Computed values

1. cadmium hafnate (space group C2/m, #12): DFT (PBEsol) calculated band gap 2.51 eV
2. (001)-oriented rutile-type silicon(IV) oxide surface, 4.0 Å film: hybrid DFT (HSE06) calculated band gap 3.89 eV [measured: bulk SiO2 (P42/mnm): optical gap = 8.75 eV (single crystal, 290 K, optical absorption threshold)]
3. (111)-oriented antifluorite dilithium selenide surface, 6.9 Å film: DFT (PBE) calculated band gap 3.25 eV
4. lutetium sesquiselenide (space group Immm, #71): DFT (r2SCAN) calculated band gap 1.56 eV
5. xenotime YPO4 (space group I41/amd), (110) surface, 9.7 Å film: DFT (r2SCAN) calculated band gap 5.45 eV [measured: bulk YPO4 (I41/amd): optical gap = 8.55 eV (powder, 7 K, exciton peak in VUV luminescence excitation spectrum)]
6. monoclinic InSe (space group C2/m), sheet, 4 layers: PBE+D3(BJ) calculated band gap 1.27 eV [measured: InSe (gamma, layered, R3m): optical gap = 1.55 eV (few layers, 4 layers, 300 K, photoluminescence)]
7. NbWS2Se2 (space group Cm), sheet, 4 layers: r2SCAN+D3(BJ) calculated band gap 0.00 eV
8. scandium(III) nitride, (001)-oriented film, about 11 Å thick: DFT (PBE) (remark: doubtful: the gap is so narrow that the bands may be crossed or inverted) calculated band gap 0.04 eV
9. (010)-oriented B3CCr3V surface (space group Amm2, #38), 7.3 Å film: DFT-LDA (remark: doubtful) calculated band gap 0.00 eV
10. caesium hexafluorobismuthate, (11-20)-oriented film, about 8 Å thick, with Cl for the outermost F: HSE06@PBE calculated band gap 3.83 eV
11. Al5P3Sb2 (space group C2): DFT (PBE) calculated band gap 1.25 eV
12. Si2N2O (space group Cmc21), (010) surface, 8.3 Å film: HSE06@PBE calculated band gap 4.42 eV
13. BrCd2ClI2, freestanding sheet: PBE0@PBE calculated band gap 4.21 eV
14. GaSe (space group I4/mcm): AM05 calculated band gap 0.00 eV [measured: GaSe (phase not stated): band gap = 2.09 eV (298 K)]
15. (100)-oriented Al2AsInP2 surface (space group Imm2, #44), 8.0 Å film: HSE06@PBE calculated band gap 2.03 eV
16. (11-20)-oriented AlGaNP surface (space group R3m, #160), 5.3 Å film: HSEsol calculated band gap 1.56 eV